First-principles data

Crystal, Space group, Case, Functional, Remark, Result, observed
gallium monosulfide, R-3m, "free-standing 2D crystal, 1 layer thick", PBE+D3(BJ), -, electron affinity (EA) 3.72 eV, -
WMoS2Se2, Cm, "sheet, 1 layer", PBE0@PBE, -, theoretical direct band gap 2.727 eV, "WMoS2Se2 (alloy, P63/mmc): optical gap 1.74 eV (nanostructure, UV-Vis absorbance)"
nickel diarsenide, -, "(111) slab, ca. 10 Å thick, outermost arsenic exchanged for antimony", PBEsol, -, theoretical energy band gap 0.00 eV, -
Hf2N2O, C2/m, "(100) surface, 17.8 Å thick", PBE0+D3(BJ), -, theoretical direct band gap 3.940 eV, -
B20 nickel monosilicide, -, "aluminum substitutional on nickel, doped with 25% aluminum", LDA, -, electronic density of states near the Fermi level (within about 0.4 eV) 0.380 states/eV per atom, -
Bi2Sb4Se6Te3, -, "sulfur substitutional on selenium (next to 3 Sb) in a sheet, 1 out of 12", revTPSS, doubtful, ionization potential (IP) 5.72 eV, -
Ga4Al2As5P, P1, -, PBEsol, -, ΔH_f -0.36 eV per atom, -
AuCu2Sn, Cmcm, -, PET-OMAD-S (machine-learned potential), -, ΔH_f -0.05 eV per atom, -
SnPtS2Se2, P3m1, "bismuth substitutional on selenium (site 1 of 4), 1 out of 12", r2SCAN+D3(BJ), -, substitution energy 1.06 eV, -
Ga2AlPAs2, Pm, "neutral phosphorus-on-aluminum antisite defect (next to 1 As and 3 P), vs. pure elements, 24 atoms/cell", LDA, doubtful: it includes the strain energy of another functional's geometry, formation energy E_f 2.72 eV, -
bismuth trisulfide, -, free-standing 2D crystal, PBE+rVV10L, -, ionization potential (IP) 6.48 eV, -
La2SnS5, Pbam, "(100) surface, 11.9 Å thick", PBE, -, electron affinity (EA) 5.48 eV, -
CuHf2Sb3, P-4m2, "neutral antimony vacancy defect (5-fold site), cell size N_atoms = 24", PBE, -, mean radial displacement of the defect's first coordination shell (positive outward) 0.080 Å; maximum host-atom displacement Δr_max 0.160 Å, -
TaNbO5, Pm, "nitrogen substitutional on oxygen (next to 2 Ta), 1 out of 20", LDA, -, total spin moment per cell 1 μ_B; maximum atom-resolved spin moment 0.474 μ_B, -
CuNi3, -, "(111) film, about 8 Å thick, with Ag for the outermost Cu", PBEsol, -, total magnetic moment per atom 0.39 Bohr magnetons per atom, -
Mg3SSeTe, Imm2, "(100) surface, 6.4 Å thick", PBEsol, -, theoretical energy band gap 2.10 eV, -
scheelite-type yttrium vanadate, -, -, PBE, -, low-frequency dielectric constant 17.5, "YVO4 (I41/amd): static permittivity 11.03 (polycrystal, microwave TE01δ resonator)"
InBP2, R3m, "(11-20) surface, 3.7 Å thick", PBE, -, γ_surf 0.10 J/m2, -
Cs4MnCoS4, I222, -, r2SCAN, -, theoretical energy band gap 1.12 eV, -
Al2NP, P3m1, "neutral P-on-Al antisite (3-fold site), 36-atom cell", mBJ, doubtful, total spin moment per cell 0.444 μ_B; maximum atom-resolved spin moment 0.250 μ_B, -
InAlMgO4, R3m, -, LDA, doubtful, hole eff. mass (directional harmonic avg.) 2.496 m_0, -
Al4Ga2Se3S3, -, free-standing 2D crystal, r2SCAN, doubtful: it includes the strain energy of another functional's geometry, enthalpy of mixing from the two-dimensional end members Ga2SeS and Al2SeS of the same structure type -2.538 meV atom⁻¹, -
wolframite indium orthotantalate, P2/c, "(010) surface, 11.6 Å thick", PBEsol, -, γ_surf 0.86 J/m2, -
HfTiN, Cmmm, "zirconium substitutional on hafnium, 1 out of 8", PBEsol, -, lattice parameter a 6.958 Å; cell parameter along the b axis 7.487 Å; c lattice constant 3.124 Å; avg. dopant–NN distance (3 neighbors) 2.224 Å; ΔV_atom/V_atom 0.335 %, -
CuAl3, C2/m, "(010) surface, 4.2 Å thick", PBEsol, -, γ_surf 1.26 J/m2, -
Ge2InSbTe5, P3m1, "neutral oxygen at an interstitial site, vs. pure elements, 36 atoms/cell", PBE, doubtful: it includes the strain energy of another functional's geometry, formation energy E_f -0.78 eV, -
alpha-rhodium sesquioxide, -, "(0001) surface, 9.4 Å thick", HSE06, -, ionization potential (IP) 6.09 eV, -
ThNiIn, P-62m, "(10-10) surface, 18.8 Å thick", MACE-MPA-0 (machine-learned potential), -, γ_surf 1.20 J/m2, -
FeB-type zirconium monosilicide, -, "neutral silicon vacancy defect, cell size N_atoms = 32", r2SCAN, -, mean radial displacement of the defect's first coordination shell (positive outward) -0.009 Å; maximum host-atom displacement Δr_max 0.077 Å, -
CsCl-type ruthenium monoaluminide, -, "vanadium substitutional on aluminum, 1 out of 16", PBE, -, electronic density of states near the Fermi level (within about 0.4 eV) 0.692 states/eV per atom, -
ordered Cd0.4Hg0.4Zn0.2Te, R3m, -, rev-vdW-DF2, -, ΔH_f -0.26 eV per atom, -
As2Se2S, -, sheet, PBEsol, -, electron effective mass m* 0.81 m_0, -